| compound | symmetry | system | functional | remark | computed E$_g$ [eV] | experiment |
|---|---|---|---|---|---|---|
| cesium barium cadmium sulfide Cs$_2$BaCd$_2$S$_4$ | C2/m, No. 12 | - | HSE06 | - | 2.86 | - |
| ordered Mg$_{0.2}$Zn$_{0.8}$O(010) surface | Immm, No. 71 | film thickness 8.5 Å | LDA (VWN) | - | 1.21 | Mg0.2Zn0.8O (wurtzite, P63mc): band gap = 3.58 eV (film, 300 K, UV-Vis transmittance and reflectance) |
| Ba2Y2Ge2O | I4/mmm | - | HISS | - | 0.00 | - |
| SnGe$_4$Si(100) surface | I$\bar{4}$m2, No. 119 | slab thickness 6.1 Å, H-passivated | WC | - | 1.08 | - |
| ordered PbCdS$_{1.5}$Te$_{0.5}$(010) surface | Cm, No. 8 | film thickness 6.1 Å | PBEsol | doubtful: the cells may differ in a second way, such as a distortion that only some of them made, so their differences needn't come from the stated change | 1.71 | - |
| Sc$_5$Sb$_4$S(110) surface | I4/mmm, No. 139 | film thickness 8.6 Å | HSE06 | - | 0.00 | - |
| Nb2RhAu2 | Immm | - | HISS+SOC | - | 0.00 | - |
| ordered Ta$_{0.375}$Nb$_{0.625}$(110) surface | P4/mmm, No. 123 | film thickness 11.6 Å | HSE06 | - | 0.00 | - |